GGA-PBE gives the (100) surface of VTiO4 (Cmmm) (9.8 Å film) a magnetic moment per atom of 0.17 μ_B/atom.

LDA gives the (100) surface plane of ZnSn2O3 (No. 12) (13.3 Å film) a calculated bandgap energy of 1.61 eV.

PBE+D3(BJ) gives an atomically thin sheet of BiNbCl (No. 156) (2 layers) a density of electronic states g(E) within roughly 0.2 eV on either side of the Fermi level of 0.550 states/eV per atom.

GGA-PBEsol gives GaAlInYO6 (No. 146) an E_f of -2.57 eV per atom.

r²SCAN gives the (001) surface plane of orthorhombic NiGe (11.5 Å film) a work function Φ of 4.53 eV.

MACE-MPA-0 (machine-learned potential) gives Cd5Se4Te (No. 119) a K_0 of 38 GPa.

GGA-PBE predicts that the (110) surface of Si3Ge2C3 (Fmm2) (11.9 Å film) has a work function Φ of 4.77 eV.

LDA gives a neutral hydrogen interstitial in hexagonal InSc3 (24-atom cell) (remark: doubtful) a density of electronic states g(E) within roughly 0.4 eV on either side of the Fermi level of 1.392 states/eV per atom.

GGA-PBEsol predicts that a (11-20) slab of BeSiP2 (about 11 Å thick (on the ordered crystal's own axes)) has an EA of 5.15 eV.

PBE+D3 gives a neutral lanthanum vacancy (site 2 of 2) in AuLa4LiO8 (No. 65) (28-atom cell, from the pure elements) (remark: doubtful: it includes the strain energy of another functional's geometry) a defect formation energy of 13.62 eV.

HSE06@PBE gives the (010) surface plane of GeZrO4 (No. 65) (6.7 Å film) an EA of 5.12 eV.

MACE-MPA-0 (machine-learned potential) predicts that Hf3ZrSe2S2Te4 (Cm) (remark: doubtful: it includes the strain energy of another functional's geometry) has an E_f of -1.14 eV per atom.

GGA-PBEsol gives the (11-20) surface of WC-type NbN (P-6m2) (4.4 Å film) an average nearest-neighbor distance of 2.099 Å, a z_max − z_min of the slab's atomic positions of 2.756 Å and a closest atom–atom distance of 2.055 Å.

MS2 gives zinc at the aluminum position in H-phase AlTi2N (25% Zn) a density of electronic states g(E) within roughly 0.4 eV on either side of the Fermi level of 0.413 states/eV per atom.

GGA-PBE gives a neutral carbon vacancy in Zr4CN3 (No. 47) (32-atom cell) a density of electronic states g(E) within roughly 0.4 eV on either side of the Fermi level of 0.336 states/eV per atom.

GGA-PBE predicts that the (010) surface plane of TiZrSi4 (No. 11) (3.6 Å film) has an average nearest-neighbor distance of 2.453 Å, a z_max − z_min of the slab's atomic positions of 2.235 Å and a closest atom–atom distance of 2.368 Å.

optB88-vdW gives VTaS5 (No. 25) a density of electronic states g(E) within roughly 0.2 eV on either side of the Fermi level of 0.295 states/eV per atom.

In experiments on GeS (orthorhombic layered, Pnma), the ionisation energy is 5.74 eV (XPS). rev-vdW-DF2 gives an atomically thin sheet of orthorhombic GeS (No. 62) (2 layers) a VBM depth below vacuum of 5.09 eV.

GGA-PBEsol gives a neutral hydrogen interstitial in W2TaN3 (No. 187) (24-atom cell) a density of electronic states g(E) within roughly 0.4 eV on either side of the Fermi level of 0.453 states/eV per atom.

GGA-PBEsol gives the (100) surface plane of Ti2ZrHfN4 (No. 139) (8.8 Å film) a work function Φ of 2.38 eV.

SevenNet-l3i5 (machine-learned potential) predicts that In2AlScO6 (No. 146) has an elastic Debye temperature θ_D of 524.2 K.

WC gives a neutral F vacancy (site 3 of 4) in Na5AgF6 (P2/m) (24-atom cell, from the pure elements) (remark: doubtful: it includes the strain energy of another functional's geometry) a defect formation energy of 6.18 eV.

LDA predicts that a neutral phosphorus antisite on the gallium site (site 2 of 3) in Al2Ga3P5 (No. 8) (30-atom cell, from the pure elements) (remark: doubtful: it includes the strain energy of another functional's geometry) has a defect formation energy of 2.70 eV.

MACE-MPA-0 (machine-learned potential) predicts that 4Hc-TaSe2 (remark: doubtful: it includes the strain energy of another functional's geometry) has an E_f of -0.81 eV per atom.